Computed values

Measurements on unstrained YC2 (I4/mmm) find a band gap of 0 eV (a metal, no gap). At the DFT-HSE06 level, tetragonal yttrium dicarbide (+2% uniaxial strain along [110], other dimensions held) shows a computed electronic band gap of 0.0 eV.